DFT results

According to MACE-MPA-0 (machine-learned potential), Cd5 Sc4 Ti1 [#123] has a volume of 21.6 Å³/atom.

At the PET-MAD-S 1.6 (machine-learned potential) level, Ag1 In1 S2 [#166] (under 8 GPa) shows a volume of 18.3 Å³/atom. Experiment gives Ag1 In1 S2 (R-3m) at ambient pressure a volume of 19.76 Å³/atom (diffraction).

According to DFT-HSE06, Ga1 In2 La3 [#164] ((11-20) biaxial strain, ε = +1.6%) has a volume of 30.3 Å³/atom.

According to DFT (LDA), Ba1 K1 P1 [#216] ((110) biaxial strain, ε = +1.2%) has a volume of 34.6 Å³/atom.

According to DFT-r2SCAN, SiTe2 [Pa-3] (+1.6% uniaxial strain along [111]) has a volume of 26.3 Å³/atom.

At the PET-OMat-S (machine-learned potential) level, Al2 Ga2 In1 P5 [#119] ((001) biaxial strain, ε = -4.5%) shows a volume of 20.8 Å³/atom.

At the rVV10 level, Ca6 I6 O2 S1 [#162] shows a volume of 28.9 Å³/atom.

According to PET-MAD-S 1.6 (machine-learned potential), CsKAl2Pb2 [P4mm] has a volume of 34.5 Å³/atom.

At the DFT (LDA) level, Cd3 Pb1 Te4 [#221] shows a volume of 28.1 Å³/atom.

At the HSE06+D3 level, C10H4F2O2Se [#62] shows a volume of 11.8 Å³/atom.

According to SevenNet-0 (machine-learned potential), Ta4SnC2Se [P-6m2] has a volume of 15.3 Å³/atom.

According to DFT-r2SCAN, Ba1 Co4 P8 Sr1 [#123] ((001) biaxial strain, ε = +2%) has a volume of 17.2 Å³/atom.

According to AM05, La2Sc2HfZrPt4 [C222] has a volume of 22.3 Å³/atom.

According to DFT-PBEsol, In1 Li1 Ni1 Zr1 [#215] has a volume of 16.3 Å³/atom.

At the MACE-MPA-0 (machine-learned potential) level, Cu5Zn2Al [I4/mmm] shows a volume of 12.7 Å³/atom.

According to HSE06+D3(BJ), TiSn2NbTe8 [P3m1] has a volume of 26.8 Å³/atom.

According to r²SCAN+SOC, Nb2 Ru3 Ti2 W1 [#99] has a volume of 15.5 Å³/atom.

According to DFT-PBEsol, Li1 Na1 Te2 Zn1 [#156] has a volume of 25.6 Å³/atom.

According to DFT-HSE06, Al2 Ge3 Zr5 [#166] has a volume of 21.2 Å³/atom.

At the DFT-r2SCAN level, Ni1 Ru5 Si6 [#12] (under uniaxial strain of +1% in the [010] direction) shows a volume of 12.3 Å³/atom.

According to HSE06+D3, C2H4S2 [#33] (under 1.5 GPa) has a volume of 12.5 Å³/atom.

According to DFT-r2SCAN, Cs1 Na2 Nb1 O4 [#121] has a volume of 17.9 Å³/atom.

According to MACE-MPA-0+D3(BJ) (machine-learned potential), C12H12S4 [P21/c] (at 2 GPa) has a volume of 9.6 Å³/atom. In experiments on C12H12S4 (P21/c) at ambient pressure, the volume is 10.66 Å³/atom (296 K, diffraction).

According to optB88-vdW, Al1 F6 Ir1 [#148] has a volume of 11.2 Å³/atom.